Calculated properties

Task: estimate the PBE+U result for CaF₂ (space group P4₂/mnm).
Answer: calculated smallest direct gap 6.763 eV
In experiments on CaF2 (Fm-3m), the smallest direct gap is 12.1 eV (far-UV reflectance).

Task: estimate the HSE result for Ba2Si (space group Fm-3m) (-1.5% biaxial strain in the (001) plane).
Answer: calculated smallest direct gap 0.197 eV

Task: estimate the HSEsol result for GaScBN₃ (space group P3m1) (same cell size and shape as GaAlBN₃).
Answer: calculated smallest direct gap 4.145 eV

Q: What does SCAN give for KAg2SbS4 (space group I-42m)?
A: The calculated smallest direct gap is 1.343 eV.

Q: What does GW (G₀W₀@PBE) give for anatase TiO₂ (space group I4₁/amd)?
A: The calculated smallest direct gap is 3.851 eV.
Experimentally, it has a smallest direct gap of 3.5 eV (anatase).

Q: What does HSE06@PBE give for HfSnC2 (space group P3m1)?
A: The calculated smallest direct gap is 1.945 eV.

Q: What does PBE0@PBE give for beta-Si₃N₄ (-2% uniaxial strain parallel to [1-100])?
A: The calculated smallest direct gap is 6.620 eV.
As measured, unstrained Si3N4 (c (cubic), Fd-3m) has a band gap of 4.8 eV.

Task: estimate the TASK result for Sr₃ZrHf₂O₉ (space group P4/mmm).
Answer: calculated smallest direct gap 5.069 eV

Task: estimate the HSE03 result for ordered Mg₀.₁₂₅Zn₀.₈₇₅O (space group P3m1).
Answer: calculated smallest direct gap 2.462 eV

Q: What does HSE give for BaTiO3 (space group Amm2)?
A: The calculated smallest direct gap is 4.329 eV.
Measurements on BaTiO3 (P4mm) find a smallest direct gap of 3.05 eV (298 K, optical absorption).

Q: What does GW (G₀W₀@PBE) give for KO₃Br (space group R3m)?
A: The calculated smallest direct gap is 6.184 eV.

Q: What does HSEsol give for Ba₂HfPbO₆ (space group P4/mmm)?
A: The calculated smallest direct gap is 2.623 eV.

Task: estimate the PBE0 result for fluorite-type MgF₂ (at p = 16 GPa).
Answer: calculated smallest direct gap 11.13 eV
In the lab, MgF2 (P42/mnm) at ambient pressure shows an optical gap of 11.8 eV (single crystal).

Q: What does revPBE give for Sc₂PbSnO₆ (space group R-3)?
A: The calculated smallest direct gap is 3.344 eV.

Task: estimate the GGA-PBEsol result for Na₂H₂OS (space group Pm) (under uniaxial strain of +1.6% in the [001] direction, other dimensions fixed).
Answer: calculated smallest direct gap 3.034 eV

Task: estimate the r²SCAN result for SiO₂ (space group P6₂22) (under uniaxial strain of +3% in the [0001] direction, other dimensions fixed).
Answer: calculated smallest direct gap 6.264 eV
In the lab, unstrained SiO2 (P42/mnm) shows an optical gap of 8.75 eV (single crystal, 290 K, optical absorption threshold).